Computed values

| formula | space group | case | experiment | theory | volume [Å³/atom] |
|---|---|---|---|---|---|
| NaAgCl$_2$ | P4/mmm | - | - | PBEsol | 20.8 |
| NbO (niobium(II) oxide) | Pm$\bar{3}$m | at 1.5 GPa | NbO (Pm-3m) at ambient pressure: volume 12.44 Å³/atom (diffraction) | PBEsol | 12.2 |
| SrAlSi | P$\bar{6}$m2 | - | - | PET-OMAD-S (machine-learned potential) | 24.1 |
| IrCu | P$\bar{6}$m2 | - | - | PBEsol+SOC | 13.1 |
| rock-salt calcium monoselenide | - | at 2 GPa | - | PBE | 25.5 |
| zinc-blende Si$_{0.5}$Ge$_{0.5}$ | - | (001) biaxial strain, ε = -2.4% | - | r2SCAN | 20.7 |
| W2CSi | P-6m2 | - | - | PBEsol | 12.4 |
| wurtzite boron monophosphide | - | (11$\bar{2}$0) biaxial strain, ε = +2.4% | unstrained BP (F-43m): volume 11.77 Å³/atom (diffraction) | PBE+rVV10L | 12.2 |